DFT results

Within rev-vdW-DF2, Heusler LiPd2Ge in Fm-3m is found to have a mean atomic volume of 13.8 Å³/atom. Within DFT-LDA, gamma-tritin tetranitride is found to have a mean atomic volume of 12.9 Å³/atom. As measured, HfRh3 (Pm-3m) has a volume of 14.96 Å³/atom (diffraction). HfRh3 in Pm-3m was studied in optB86b-vdW, where its mean atomic volume equals 15.0 Å³/atom. When Be4B (P4/nmm) is measured, the volume is 8.00 Å³/atom (diffraction). Be4B (tetraberyllium boride) in P4/nmm, No. 129 was studied in LAK, where its mean atomic volume equals 7.8 Å³/atom.